Calculated properties

Formula  Space group  System  Method  Remark  Result  measured
wurtzstannite copper zinc tin sulphide  -  +1.2% equibiaxial strain in (010)  GGA-PBEsol  doubtful: the gap is so narrow that the bands may be crossed or inverted  calculated band gap 0.0 eV  -
dibarium trisilicate  P2<sub>1</sub>, monoclinic  -  r²SCAN+D3(BJ)-ATM  -  lowest optical-branch frequency at the BZ center (negative for an imaginary mode) 54.15 cm⁻¹  -
elemental bromine  C2/m, monoclinic  -  r²SCAN-L  doubtful  CBM effective mass 0.42 m_e  -
Ru2GeSi  P21  +1.2% biaxial strain in the (010) plane  GW (G₀W₀@PBE)  doubtful  calculated E<sub>g</sub>^dir 0.379 eV  unstrained RuSi0.5Ge0.5 (alloy, P213): band gap = 0.2 eV (electrical transport)
ZrWSn<sub>2</sub>S<sub>8</sub>  C2/m, monoclinic  -  PET-OMAD-S (machine-learned potential)  -  B<sub>0</sub> 31 GPa  -
In<sub>2</sub>GaTeSe<sub>2</sub>  Cm, monoclinic  uniaxial strain ∥ [100]: -2%  HSE06+D3  -  calculated band gap 1.3 eV  -
SrTaH<sub>7</sub>  P2<sub>1</sub>/m, monoclinic  -  r²SCAN  -  avg. 1NN shell distance (H site) 1.820 Å  -
C<sub>28</sub>H<sub>20</sub>N<sub>2</sub>O<sub>2</sub>S<sub>2</sub>  P2<sub>1</sub>/c, monoclinic  -  PET-MAD-S 1.6+D3(BJ) (machine-learned potential)  without LO-TO splitting  highest Γ-point phonon frequency 3214 cm⁻¹  -
D022 titanium trialuminide  I4/mmm, tetragonal  -  mBEEF  -  formation energy -0.4 eV atom⁻¹  formation enthalpy = -145.2 kJ/mol, or -0.37622 eV/atom (from fcc Al and alpha-Ti)
PbCd<sub>2</sub>ZnSe<sub>4</sub>  P1, triclinic  P1-ordered, unlike-pair fraction 58%  HSE06  -  calculated band gap 1.6 eV  -
Ti<sub>3</sub>Cu<sub>4</sub>  I4/mmm, tetragonal  -2.4% equibiaxial strain in (001)  GGA-PBEsol  doubtful  average in-plane normal stress (+ tensile, − compressive) -4.994 GPa  -
RhCoPtAl  Pmmm, orthorhombic  spiral magnetic structure, 120° turn angle  GGA-PBEsol  -  average nearest-neighbor distance ⟨d<sub>NN</sub>⟩ 2.590 Å  -
PrFe<sub>2</sub>C<sub>2</sub>  I4/mmm, tetragonal  -  PET-OMat-S (machine-learned potential)  -  stiffness matrix element C44 57.96 GPa; polycrystalline Poisson's ratio ν (Hill average) 0.272; polycrystalline P-wave velocity 5.896 km s⁻¹; shear sound speed (polycrystalline) 3.299 km s⁻¹; Debye temperature from elastic wave velocities 474.8 K  -
CuAl2-type iron digermanide  -  uniaxial strain ∥ [001]: -1.5%  r²SCAN  -  reflectance (589 nm) 53.50 %; n(589 nm) 3.880; k (589 nm) 3.092; n(193 nm) 1.326; k (193 nm) 3.034  -
Fe<sub>7</sub>Pt  Pmmm, orthorhombic  -  GGA-PBEsol  -  a-axis length 2.851 Å; b-axis lattice constant 4.092 Å; c-axis length 8.084 Å; theoretical density 10.32 g/cm3; average nearest-neighbor distance ⟨d<sub>NN</sub>⟩ 2.437 Å  -
Au<sub>2</sub>InBi  P4/mmm, tetragonal  uniaxial strain ∥ [100]: -1.5%  r²SCAN  -  density of states within about 0.2 eV of the Fermi energy 0.420 states/eV per atom; ⟨v<sub>F</sub>⟩ 10.28 10⁵ m/s; strain energy 0.292 meV per atom; σ<sub>uniaxial</sub> (tensile > 0) -0.027 GPa  -
CoAuCu<sub>4</sub>Sn<sub>6</sub>  P-3m1, trigonal  -  r²SCAN  -  formation energy 0.0 eV atom⁻¹  -
tungsten monocarbide  I4<sub>1</sub>/amd, tetragonal  in the unit cell of WB  r²SCAN  -  density of states within about 0.2 eV of the Fermi energy 0.409 states/eV per atom  -
Ge<sub>3</sub>SSe<sub>5</sub>  P31m, trigonal  in the unit cell of Pt<sub>3</sub>SSe<sub>5</sub>  r²SCAN+D3(BJ)  -  average nearest-neighbor distance ⟨d<sub>NN</sub>⟩ 2.517 Å; average of the 6 shortest interatomic distances from the Ge site 2.559 Å  -
AgGaP<sub>2</sub>SeS<sub>5</sub>  P1, triclinic  -  r²SCAN  doubtful  orientationally averaged effective hole mass (harmonic average) 1.056 m_e  -
Y<sub>2</sub>Ni<sub>2</sub>Zn  Immm, orthorhombic  +0.75% [100]/[010] shear strain  LDA  -  density of states within about 0.2 eV of the Fermi energy 0.662 states/eV per atom; strain energy 0.164 meV per atom; shear stress σ<sub>s</sub> 0.414 GPa  -
Co4PtNi  Pmm2  -  GGA-PBEsol  -  V/N 11 Å³/atom  -
TiAgNiGa  F-43m, cubic  -  GGA-PBEsol  -  lowest optical-branch frequency at the BZ center (negative for an imaginary mode) 113.9 cm⁻¹  -
TaNbCo<sub>3</sub>Cu  R3m, rhombohedral  -  WC  -  density of states within about 0.2 eV of the Fermi energy 1.222 states/eV per atom  -